Calculated properties

Crystal & Symmetry & Case & Theory & Average volume per atom [Å^3/atom] & experiment \\
\hline
Sr8Pa3IrF44 & P1 & - & HSEsol & 15.4 & - \\
Ru28B12O & P3m1 & no spin & DFT (r2SCAN) & 11.3 & - \\
Bi$_{5}$Ru$_{2}$O$_{12}$ & C2/m, no. 12 & - & r2SCAN+rVV10 & 14.2 & - \\
K$_{2}$SnCl$_{6}$ & P2$_{1}$/c, no. 14 & - & DFT (r2SCAN) & 28.6 & K2SnCl6 (P4/mnc): volume = 27.61 Å³/atom (diffraction) \\
MgCl2·2H2O & C2/m & - & r2SCAN+rVV10 & 12.2 & volume = 12.65 Å³/atom (298 K, diffraction) \\
Sr$_{2}$CuZn$_{2}$ & Cmcm, no. 63 & - & r2SCAN+rVV10 & 26.2 & - \\
K$_{4}$Sn$_{3}$Se$_{8}$ & Ccce, no. 68 & - & r2SCAN+rVV10 & 31.0 & - \\
tetragonal zircon BiVO4 & I41/amd & - & DFT (r2SCAN) & 14.3 & volume = 14.63 Å³/atom (diffraction) \\
NaCl-type RbBr & - & - & DFT (r2SCAN) & 41.5 & volume = 40.65 Å³/atom (diffraction) \\
Ag2HgGeS4 & Pc & - & DFT (r2SCAN) & 23.2 & - \\
Ag$_{8}$Cd$_{16}$Ga$_{7}$AlS$_{32}$ & Cm, no. 8 & - & r2SCANh & 23.4 & - \\
Na$_{8}$Si$_{7}$O$_{18}$ & R$\bar{3}$m, no. 166 & - & r2SCAN+rVV10 & 11.1 & - \\